formula	space group	case	functional	result	expt.
orthorhombic AlGaO₃	Pna2₁, no. 33	-	r2SCANh	volume 9.4 Å³ per atom	-
orthorhombic Cr₂SrO₄	Pmmn, no. 59	-	DFT-r2SCAN	density 4.86 g/cm³; energy above competing phases -59 meV/atom; cohesive energy 5.56 eV/atom	-
triclinic SnHfBaTe₅	P1̄, no. 2	-	DFT-r2SCAN	calculated band gap 0.61 eV	-
ilmenite-type MgGeO3	R-3	-	a learned potential, harmonic, on a structure that the potential relaxed and DFT didn't	lowest optical phonon at Γ (negative if imaginary) by a learned potential 211 cm⁻¹; highest phonon at Γ without the LO shift by a learned potential 735 cm⁻¹; lowest phonon among the waves that double the cell (negative if imaginary) by a learned potential 123 cm⁻¹; most imaginary phonon (negative, or 0 if there is none) by a learned potential 0 cm⁻¹; top of the phonon spectrum by a learned potential 840 cm⁻¹; mean phonon frequency by a learned potential 441 cm⁻¹	highest zone-centre phonon = 719 cm⁻¹ (powder, 293 K, Raman spectroscopy)
FePdP	Pnma	(210) surface	DFT-r2SCAN	surface energy 1.25 J/m²	-
monoclinic MoZrO₅	P2₁/c, no. 14	-	r2SCAN+rVV10	volume 12.1 Å³ per atom	-
tetragonal AlMn₆Ti₄Ge	I4mm, no. 107	-	PBEsol+DMFT at 600 K with a fixed double counting	magnetic ions' share of the states at the poorer edge of the gap by DMFT, taken as 0 if there is no gap or a wide band sets it 0.00 %	-
orthorhombic Y₂BaTe₄	Pnma, no. 62	gap: HSE06, wavelength: 589, thickness: 500	an independent-particle absorption spectrum (r2SCAN, shifted to HSE06's gap)	calculated height of the onset of absorption above the band gap 0.72 eV; refractive index at 589 nm 3.11; birefringence at 589 nm 0.140	-